Computed values

monoclinic AgCNS | r2SCAN meta-GGA (remark: doubtful: it relaxed to a cell whose proportions differ from the given one's by over 8%; without LO-TO splitting) | highest zone-center phonon 2183 cm⁻¹; vs experimental value: highest zone-centre phonon 2150 cm⁻¹ (powder, Raman)
CsRbLi2BrCl3 (Cm) | PET-MAD-S 1.6 (machine-learned potential) (remark: without LO-TO splitting) | highest zone-center phonon 366 cm⁻¹
AlB$_5$P$_5$As (Pm) | DFT (PBEsol) (remark: without LO-TO splitting) | highest zone-center phonon 753 cm⁻¹
RhMn (Pmma) | HSE06 hybrid DFT (remark: not the ground state; doubtful; without LO-TO splitting) | highest zone-center phonon 264 cm⁻¹
InSrF$_5$ (P$\bar{1}$) | DFT (PBEsol) (remark: without LO-TO splitting) | highest zone-center phonon 483 cm⁻¹
TiTaMo4 (Cmmm) | DFT (PBEsol) (remark: without LO-TO splitting) | highest zone-center phonon 266 cm⁻¹
arsenic sulfoiodide (AsSI) (P2$_1$/m) | PBEsol+D3(BJ) (remark: without LO-TO splitting) | highest zone-center phonon 321 cm⁻¹
Pb$_2$BaO$_3$ (Immm) | HSE06 hybrid DFT (remark: without LO-TO splitting) | highest zone-center phonon 309 cm⁻¹
NaIF$_2$ (P6$_3$/mmc) | PBEsol+D3(BJ) (remark: without LO-TO splitting) | highest zone-center phonon 477 cm⁻¹
ZnHgCdSe$_3$ (P3m1) | PET-MAD-S 1.6 (machine-learned potential) (remark: without LO-TO splitting) | highest zone-center phonon 214 cm⁻¹
InPdO$_2$ (R$\bar{3}$m) | HSE06 hybrid DFT (remark: without LO-TO splitting) | highest zone-center phonon 683 cm⁻¹
Pd3Zn (Pm-3m), +0.75% biaxial strain in the (001) plane | HSE06 hybrid DFT (remark: without LO-TO splitting) | highest zone-center phonon 221 cm⁻¹
In$_3$SeS (P2/m) | DFT (PBEsol) (remark: without LO-TO splitting) | highest zone-center phonon 197 cm⁻¹
TiHf$_2$S$_3$Se$_3$ (P3m1) | rVV10 (remark: without LO-TO splitting) | highest zone-center phonon 314 cm⁻¹
K$_3$ClBr$_2$ (P$\bar{3}$m1) | DFT (PBEsol) (remark: without LO-TO splitting) | highest zone-center phonon 164 cm⁻¹
RhNaS$_2$ (R$\bar{3}$m) | DFT (PBEsol) (remark: without LO-TO splitting) | highest zone-center phonon 325 cm⁻¹